Computed values

HSE gives MgO₄Zn₃ (Cm, monoclinic) a computed direct band gap of 3.06 eV, a calculated density of 4.96 g/cm3 and an energy above the lowest-energy combination of other phases of 19 meV/atom. Experimentally, MgO4Zn3 (alloy, P63mc) has a band gap of 3.83 eV (film, optical absorption). HSE06+D3 predicts that KRbTe (P4/nmm, tetragonal) has a computed direct band gap of 2.81 eV, a calculated density of 3.44 g/cm3 and an energy above the lowest-energy combination of other phases of 36 meV/atom.